Computed values

Experimentally, TaNi3 (Pmmn) has a volume of 12.22 Å³/atom (diffraction). At the SG4 level, hexagonal TaNi3 in P6_3/mmc, No. 194 shows a volume of 11.9 Å³/atom.